We ran DFT-LDA on cubic YZrRh4 in F-43m, No. 216 (at 15 GPa) and found that its calculated band gap is 0.0 eV.
Experimentally, Ta2O5 (phase not stated) has a band gap of 4.0 eV. We ran HSE06@PBE on tetragonal Ta2O5 in I4/mmm, No. 139 and found that its calculated band gap is 3.4 eV.
Experimentally, GeS0.25Se0.75 (alloy, Pnma) has a band gap of 1.27 eV (nanostructure, diffuse reflectance). When orthorhombic ordered GeS0.25Se0.75 in Pmc2_1, No. 26 (under uniaxial strain of -1% in the [100] direction) is calculated with HSE06@PBE, the calculated band gap is 1.3 eV.
In the lab, unstrained ZnSe (wurtzite, P63mc) shows a band gap of 2.83 eV. When wurtzite ZnSe in P63mc (-1% biaxial strain in the (0001) plane) is calculated with HSE06@PBE, the calculated band gap is 2.2 eV.
We ran PBE+D3 on AlB3P4 in Imm2 and found that its calculated band gap is 0.6 eV.
When cubic ordered Cd0.75Zn0.25Se in P-43m, No. 215 is calculated with HSE06@PBE, the calculated band gap is 1.4 eV.
We ran DFT (PBE) on trigonal GeSSe in P-3m1, No. 164 and found that its calculated band gap is 0.0 eV.
When Mo4Se5Te3 in P3m1 is calculated with HSE06@PBE, the calculated band gap is 0.9 eV.